Calculated properties

## As8S9Cl2 (Cm)
r2SCAN+D4 results
mean atomic volume: 26.9 Å^3/atom

## Ti2TaC2 (Cm)
r²SCAN results
mean atomic volume: 12.4 Å^3/atom

## Ti2VMoC4 (I4/mmm)
r²SCAN results
mean atomic volume: 9.8 Å^3/atom

## Mn2NiGa martensite (I-4m2)
r²SCAN results
mean atomic volume: 12.8 Å^3/atom

## Cs2ZnCl2F2 (I4/mmm)
r2SCAN+rVV10 results
mean atomic volume: 24.1 Å^3/atom

## Ni5V2O8F4 (P-1)
r²SCAN results
mean atomic volume: 11.0 Å^3/atom

## Cs2NaInF6 double perovskite
GGA-PBE results
mean atomic volume: 18.7 Å^3/atom
experimental value: volume 17.65 Å³/atom (diffraction)

## CsKNaP (P-6m2)
LAK results
mean atomic volume: 34.8 Å^3/atom

## TmMg3 (R-3m)
GGA-PBE results
mean atomic volume: 24.8 Å^3/atom

## Th2RhBi2 (Pn-3m)
r2SCAN+D4 results
mean atomic volume: 29.8 Å^3/atom

## Mg3Pd (Cmcm)
r²SCAN results
mean atomic volume: 19.2 Å^3/atom
experimental value: Mg3Pd (P63cm): volume 19.39 Å³/atom (293 K, diffraction)

## Na2Sr(OH)2S·6H2O (Pm)
r2SCAN+rVV10 results
mean atomic volume: 9.4 Å^3/atom

## CaPt (Pnma)
r²SCAN results
mean atomic volume: 22.8 Å^3/atom

## Rb2Pd3S4 (Fmmm)
GGA-PBE results
mean atomic volume: 26.1 Å^3/atom

## IrBi4I2 (I4/m)
r2SCAN+rVV10 results
mean atomic volume: 34.8 Å^3/atom

## La3GdO6 (P-3m1)
r²SCAN results
mean atomic volume: 15.9 Å^3/atom

## NaAu2Ga2 (I4/mmm)
r²SCAN results
mean atomic volume: 20.5 Å^3/atom

## Ni2ZnGa2Sb (P-3m1)
GGA-PBE results
mean atomic volume: 17.5 Å^3/atom

## Bi2CoMnO6 (R3)
r2SCAN+U results
mean atomic volume: 12.0 Å^3/atom

## Sc3Ni2Si (Cmcm)
r²SCAN results
mean atomic volume: 17.0 Å^3/atom

## Na2PtBi (F-43m)
r²SCAN results
mean atomic volume: 20.7 Å^3/atom

## Sc2FeOs3 (P63/mmc)
r²SCAN results
mean atomic volume: 16.1 Å^3/atom

## Cu4TiSe4 (I-42m)
r2SCAN+rVV10 results
mean atomic volume: 19.4 Å^3/atom

## PbTiO3 (R-3)
r2SCAN+rVV10 results
mean atomic volume: 15.2 Å^3/atom
experimental value: PbTiO3 (P4mm): volume 12.68 Å³/atom (298 K, diffraction)

## Au2ReBr6 (P-1)
r2SCAN+rVV10 results
mean atomic volume: 28.3 Å^3/atom

## Cs5TlTe3 (Cm)
GGA-PBE results
mean atomic volume: 57.5 Å^3/atom

## NaNiInF6 (P42nm)
r2SCAN+U results
mean atomic volume: 12.9 Å^3/atom

## WBr2Cl4 (P-1)
HSEsol results
mean atomic volume: 29.3 Å^3/atom

## Ca6GeBi2 (P-62m)
r2SCAN+rVV10 results
mean atomic volume: 30.8 Å^3/atom

## LiFeSi2O6 pyroxene (C2/c)
r²SCAN results
mean atomic volume: 10.5 Å^3/atom
experimental value: volume 10.39 Å³/atom (diffraction)

## Tl3GeTe3 (R-3)
r²SCAN results
mean atomic volume: 35.3 Å^3/atom

## HfTaCo4 (P4/mmm), non-spin-polarized
r²SCAN results
mean atomic volume: 13.2 Å^3/atom